[DFT-HSE06] PtSiTi in F-43m, at the lattice parameters of TiNiSi: theoretical band gap = 1.82 eV
[DFT (LDA)] Sn4S5Se3 in Cm, at 4 GPa (remark: doubtful: the gap is so narrow that the bands may be crossed or inverted): theoretical smallest direct gap = 0.461 eV [experiment: SnS1.25Se0.75 (alloy, P-3m1) at ambient pressure: optical gap = 1.71 eV (300 K, piezoreflectance)]
[DFT-r2SCAN] Sr2PbTiO6 in Fm-3m: theoretical smallest direct gap = 2.384 eV
[HSE06@PBE] montroydite (mercury monoxide) in Pnma, shear strain of +2.25% between the [001] and [100] directions: theoretical band gap = 2.18 eV [experiment: unstrained HgO (montroydite, Pnma): band gap = 1.9 eV]